We ran r2SCAN+rVV10 on LaBN$_2$ (P-1) and found that its mean atomic volume is 12.6 A^3/atom. Measurements on it find a volume of 12.64 Å³/atom (diffraction).

When MgCdTeS (P3m1) is calculated with r2SCAN+rVV10, harmonic, the lowest zone-centre optical mode frequency calculated with r2SCAN (negative if imaginary) is 51 cm^-1, the largest vibrational wavenumber at the Brillouin-zone centre (r2SCAN, LO shift omitted) is 280 cm^-1, the minimum r2SCAN phonon frequency at cell-doubling zone-boundary points (negative if imaginary) is 24 cm^-1, the softest unstable phonon frequency calculated with the r2SCAN functional (negative, or 0 if there is none) is 0 cm^-1, the highest frequency in the r²SCAN phonon dispersion is 319 cm^-1 and the phonon DOS centroid (r2SCAN) is 162 cm^-1.

We ran r²SCAN on CdAsP (P4$_3$2$_1$2) and found that its E$_f$ is -0.15 eV/atom.

When the (110) surface plane of Pd$_5$B (P2$_1$/c) is calculated with r²SCAN, the work function is 4.73 eV.

We ran r2SCAN+rVV10 on a neutral Hg vacancy in MgHgTe$_2$ (I-42d) (Hg-rich) and found that its E$_{form}$ is 2.22 eV.

When Mg$_3$V$_2$O$_8$ (Cmce) is calculated with r²SCAN, the r2SCAN electronic dielectric constant is 3.56.

When LaIr$_2$Ga$_3$ (Cmcm) is calculated with r²SCAN, the crystallographic density D$_x$ is 11.09 g/cm³, the ΔE vs. competing phases is 30 meV per atom, the crystal binding energy relative to isolated atoms is 5.20 eV/atom and the density of states at the Fermi level is 0.43 per eV per atom.

When the (101) surface of Zr2Al (I4/mcm) (slab: large) is calculated with r²SCAN, the r²SCAN adsorption energy of O is -3.54 eV.

We ran r2SCAN+rVV10 on DyBiSe3 (Pnma) and found that its bulk modulus B$_0$ is 44 GPa.

We ran r2SCAN+U+rVV10 on VReOF5·4H2O (P21) and found that its E$_f$ is -1.69 eV/atom.

We ran r²SCAN on the (201) surface plane of CaNi$_3$Al$_2$ (Cmmm) (no spin) and found that its work function is 3.99 eV.

We ran HSE06 on Ca$_2$CrWO$_6$ (P2$_1$/c) and found that its calculated min. direct gap is 1.04 eV, its crystallographic density D$_x$ is 6.06 g/cm³ and its ΔE vs. competing phases is 59 meV per atom.